* Cr3Mo [Fm-3m]: PET-OMAD-S (machine-learned potential) transverse speed of sound in a polycrystal 3.275 km/s, elastic Debye temperature 474.9 K
* cubic KTaO3: DFT-PBEsol calculated smallest direct gap 2.710 eV; vs measured: smallest direct gap = 4.15 eV (295 K, spectroscopic ellipsometry)
* GaAl3N4 [P-4m2]: DFT-PBEsol (remark: doubtful) hole mass (harmonic mean over directions) 0.611 m_e
* CuAl3 [P4/mmm]: DFT-PBEsol volume 15 Å³/atom
* ZnIn2 [Fm-3m]: WC elastic constant C44 11.98 GPa, Poisson's ratio (Hill average) 0.377, longitudinal speed of sound in a polycrystal 3.092 km/s, transverse speed of sound in a polycrystal 1.372 km/s, elastic Debye temperature 162.1 K
* chalcopyrite-type LiPN2, +1% strain applied along the [100] axis: AM05 calculated smallest direct gap 4.604 eV
* rutile RuO2, -0.5% strain applied along the [110] axis: PET-OMat-S (machine-learned potential) volume 11 Å³/atom; vs measured: unstrained RuO2 (P42/mnm): volume = 10.46 Å³/atom (diffraction)
* AgAuSn [I4/mmm]: PET-OMAD-S (machine-learned potential) shear modulus (Hill average) 21.06 GPa, Young's modulus (Hill average) 58.70 GPa, elastic constant C11 107.6 GPa, elastic constant C12 90.86 GPa, elastic constant C13 76.47 GPa, elastic constant C33 126.2 GPa